Lattice constant a, by material and method

### B2 RhTi (Pm-3m)
| source | value | notes |
|---|---|---|
| DFT (r2SCAN) | 3.091 Å | calculated |
| DFT-PBEsol | 3.071 Å | calculated |
| DFT-PBE | 3.109 Å | calculated |
| measured | 3.126 Å | CsCl type, 1273 K, X-ray diffraction |

### berlinite-type BPO4
| source | value | notes |
|---|---|---|
| DFT (LDA) | 4.437 Å | calculated |
| DFT-PBEsol | 4.493 Å | calculated |
| DFT (r2SCAN) | 4.475 Å | calculated |
| DFT-PBE | 4.547 Å | calculated |
| measured | 4.47 Å | quartz type, single crystal, rotating crystal and Weissenberg |

### Li2GeTeO6 (R3)
| source | value | notes |
|---|---|---|
| DFT-PBE | 5.061 Å | calculated |
| DFT-PBEsol | 5.029 Å | calculated |
| measured | 5.008 Å | diffraction |

### CeNi2Si2 (I4/mmm)
| source | value | notes |
|---|---|---|
| DFT-PBEsol | 3.991 Å | calculated |
| DFT (r2SCAN) | 4.017 Å | calculated |
| measured | 4.036 Å | polycrystal, Guinier powder X-ray diffraction |
| measured | 4.035 Å | diffraction |

### Zn2SiO4 (R-3)
| source | value | notes |
|---|---|---|
| vdW-DF3-opt2 | 14.01 Å | calculated |
| PBE0 | 13.98 Å | calculated |
| DFT (LDA) | 13.79 Å | calculated |
| revPBE | 14.23 Å | calculated |
| DFT-PBE | 14.12 Å | calculated |
| DFT (r2SCAN) | 13.94 Å | calculated |
| r²SCANh | 13.91 Å | calculated |
| DFT-PBEsol | 13.96 Å | calculated |
| measured | 13.94 Å | willemite (phenacite type), 298 K, X-ray diffraction |
| measured | 13.971 Å | diffraction |

### fluorite-type PtSn2 (Fm-3m)
| source | value | notes |
|---|---|---|
| DFT-PBEsol | 6.457 Å | calculated |
| DFT (r2SCAN) | 6.484 Å | calculated |
| DFT-PBE | 6.551 Å | calculated |
| measured | 6.41 Å | fluorite type |

### Cu2Te (Fm-3m)
| source | value | notes |
|---|---|---|
| DFT-PBE | 6.176 Å | calculated |
| measured | 6.1 Å | fcc cubic |
| measured | 6.03 Å | cubic f.c. |

### TmNi2B2C (I4/mmm)
| source | value | notes |
|---|---|---|
| DFT-PBE | 3.534 Å | calculated |
| DFT-PBEsol | 3.453 Å | calculated |
| HSE06+D3 | 3.459 Å | calculated |
| rVV10 | 3.519 Å | calculated |
| hybrid DFT (HSE06) | 3.484 Å | calculated |
| AM05 | 3.452 Å | calculated |
| DFT (r2SCAN) | 3.462 Å | calculated |
| DFT (LDA) | 3.422 Å | calculated |
| measured | 3.487 Å | 295 K, neutron diffraction |
| measured | 3.494 Å | diffraction |
| measured | 3.49 Å | 5 K, 11B-enriched, neutron powder diffraction |

### Na3SmBr6 (R-3)
| source | value | notes |
|---|---|---|
| DFT-PBEsol | 7.377 Å | calculated |
| measured | 7.408 Å | single crystal, single-crystal XRD |

### UO2F2 (R-3m)
| source | value | notes |
|---|---|---|
| rVV10 | 4.259 Å | calculated |
| r²SCAN+D3(BJ) | 4.213 Å | calculated |
| measured | 4.21 Å | - |
| measured | 4.201 Å | - |

### NpAsTe (P4/nmm)
| source | value | notes |
|---|---|---|
| DFT-PBEsol | 4.055 Å | calculated |
| measured | 4.23 Å | ZrSiS type |

### Cs2AgBiCl6 double perovskite (Fm-3m)
| source | value | notes |
|---|---|---|
| DFT (r2SCAN) | 10.81 Å | calculated |
| PBE0 | 10.9 Å | calculated |
| hybrid DFT (HSE06) | 10.89 Å | calculated |
| BLYP | 11.2 Å | calculated |
| DFT-PBE | 10.95 Å | calculated |
| DFT (LDA) | 10.49 Å | calculated |
| r²SCANh | 10.81 Å | calculated |
| r²SCAN0 | 10.8 Å | calculated |
| measured | 10.793 Å | cubic double perovskite, single crystal, 298 K, single-crystal X-ray diffraction |
| measured | 10.775 Å | powder X-ray diffraction at room temperature |

### RbO2 (I4/mmm)
| source | value | notes |
|---|---|---|
| DFT-PBEsol | 4.072 Å | calculated |
| measured | 4.215 Å | 293 K, X-ray powder diffraction |
| measured | 4.24 Å | tetragonal CaC2 type |
| measured | 4.25 Å | - |

### UFeC2 (P4/nmm)
| source | value | notes |
|---|---|---|
| DFT (r2SCAN) | 3.518 Å | calculated |
| measured | 3.524 Å | tetragonal ScCoC2 type, powder XRD |

### KCrSe2 (R-3m)
| source | value | notes |
|---|---|---|
| DFT-PBE | 3.856 Å | calculated |
| DFT-PBEsol | 3.793 Å | calculated |
| measured | 3.798 Å | - |
| measured | 3.801 Å | single crystal, 100 K, single-crystal X-ray diffraction |

### GdRh5 (P6/mmm)
| source | value | notes |
|---|---|---|
| DFT-PBEsol | 5.165 Å | calculated |
| measured | 5.168 Å | CaCu5 type |